TlGaS₂ (thallium thiogallate) (P3m1) / SCAN (remark: doubtful: it includes the strain energy of another functional's geometry) / formation energy: -0.46 eV/atom
ordered Ag₃CrO₄Br₀.₅Cl₀.₅ (P4mm), uniaxially strained by -1% along [100] / LDA / lattice constant c: 5.228 Å / density: 6.191 g/cm³ / mean distance to the nearest neighbour: 1.988 Å / shortest distance from Br to its first shell of neighbours: 2.518 Å / longest distance from Br to its first shell of neighbours: 2.710 Å / mean transverse strain: 0.446 %
NbWO5 (I4mm) / r2SCAN / volume: 18.3 Å³/atom
ordered Ga₀.₄Al₀.₆P₀.₈As₀.₂ (R3m) / PET-MAD-S 1.6 (machine-learned potential) / shear modulus (Hill average): 46.17 GPa / Young's modulus (Hill average): 115.4 GPa / elastic constant C11: 147.2 GPa / elastic constant C12: 45.68 GPa / elastic constant C13: 36.60 GPa / elastic constant C33: 158.0 GPa
K3Mo2O7I (P63/mmc) / HSE03 / calculated smallest direct gap: 3.633 eV
BaPbZr₂O₆ (Amm2), under an applied pressure of 3 GPa / HSE06@PBE / calculated band gap: 5.25 eV
Na₂InCrO₄ (C2/m), -0.75% equibiaxial strain in (001) / PBE / longest distance from Cr to its first shell of neighbours: 2.067 Å / strain normal to the (001) plane: 0.405 %
β-trisilicon tetranitride, relaxed from P63 / PBE / energy relative to the P63/m structure: 0.00 meV/atom
Ag (metallic silver) (Fm3̄m), under an applied pressure of 2.5 GPa / r2SCAN / volume: 16.9 Å³/atom [expt.: Ag (Fm-3m) at ambient pressure: volume = 16.87 Å³/atom (diffraction)]
alpha-Fe2O3 (R-3c), spins ferromagnetic / r2SCAN / magnetic moment: 2.00 μB/atom [expt.: Fe2O3 (α (hematite), R-3c): saturation moment per atom = 0.002 μB (in a saturating field, along perpendicular to [111], weak ferromagnetic moment of canted antiferromagnet)]
Ir₂NiSi₆ (I4/mmm) / WC / density of states within about 0.2 eV of the Fermi level: 0.274 states/eV per atom
ScSbSeTe2, sheet / r2SCAN (remark: doubtful) / ionization potential: 5.32 eV
γ-Nb₄N₃, shear strain of +1.2% between the [110] and [001] directions / r2SCAN / density of states within about 0.2 eV of the Fermi level: 0.373 states/eV per atom
K3Sb (P63/mmc) / SevenNet-l3i5 (machine-learned potential) (remark: without LO-TO splitting) / highest zone-center phonon: 123 cm-1
AlBPSb (R3m) / rev-vdW-DF2 / formation energy: 0.03 eV/atom
L21 MnCo₂Ge, fixed MnCo₂Si cell / PBEsol / elastic constant C12: 238.6 GPa / elastic constant C44: 172.9 GPa / largest spin moment on one atom: 2.857 μB / Poisson's ratio (Hill average): 0.314 / longitudinal speed of sound in a polycrystal: 6.912 km/s / transverse speed of sound in a polycrystal: 3.600 km/s [expt.: unstrained MnCo2Ge (Fm-3m): ordered moment = 3.25 μB (for Mn, XMCD)]
Hf3TiO8 (Amm2), on the lattice of Hf3ZrO8 / PBE / calculated smallest direct gap: 2.758 eV
SnSiS2Se2, sheet, +1.5% biaxial strain in its plane / HSE06@PBE / calculated smallest direct gap: 1.399 eV
KHgSb (P6₃/mmc) / PBE+D3(BJ) (remark: doubtful: it relaxed to a cell whose proportions differ from the given one's by over 8%) / bulk modulus: 30 GPa
PbSiGe2 (P-4m2) / rev-vdW-DF2 / density of states within about 0.2 eV of the Fermi level: 0.120 states/eV per atom
HfWS₅ (I4mm) / AM05 / volume: 33.8 Å³/atom
Hg₃S₂Se (P3m1) / PBEsol (remark: doubtful) / mean distance to the nearest neighbour: 2.564 Å / lattice constant c: 10.37 Å
MgGa₂Se₄ (magnesium gallium selenide) (I4̄2m) / PBE / electron effective mass: 0.14 m_e
W₄Cr (R3̄m), -1% equibiaxial strain in (112̄0) / PET-OMat-S (machine-learned potential) / energy relative to the unstrained cell: 4.622 meV/atom / mean in-plane stress, positive in tension: -4.926 GPa